trilithium tantalate (Li3TaO4) (C2/m, #12) ((001) plane strained biaxially by -1%) was studied in DFT-HSE06, where its computed band gap equals 3.7 eV. Experimentally, unstrained Li3TaO4 (alloy, Fm-3m) has a band gap of 4.65 eV. GaInSb2 (P3m1, #156) was studied in DFT-PBEsol, where its lowest optical phonon at the zone centre (negative if imaginary) equals 31.52 cm⁻¹, its mean lattice thermal conductivity at 300 K equals 9.341 W/(m K), its lattice thermal conductivity across the c axis at 300 K equals 9.840 W/(m K), its lattice thermal conductivity along the c axis at 300 K equals 8.343 W/(m K) and its mean lattice thermal conductivity at 300 K with a single isotope of each element equals 9.422 W/(m K). Experimentally, Ga0.5In0.5Sb (alloy, F-43m) has a thermal conductivity of 0.053 W/(cm K) (polycrystal, 300 K). Within r2SCAN+SOC, Hf4N (Pm-3m, #221) is found to have a density of states within about 0.2 eV of the Fermi level of 0.850 states/eV per atom. TiRb2Cl2I4 (C2/m, #12) was studied in DFT-PBEsol (remark: without LO-TO splitting), where its highest zone-center phonon frequency equals 349 cm⁻¹. Within DFT-PBEsol, TiZrMg2O6 (C2/m, #12) is found to have a transverse speed of sound in a polycrystal of 4.603 km/s and an elastic Debye temperature of 689.5 K. BeCaPH (P3m1, #156) was studied in DFT-r2SCAN, where its formation energy equals -0.9 eV per atom. Be3ZnSeTe3 (Pm) (+1% biaxial strain in the (100) plane) was studied in DFT-r2SCAN, where its computed band gap equals 2.0 eV. Within DFT-PBEsol, InRh2Si (P4/mmm) is found to have a formation energy of -0.7 eV per atom.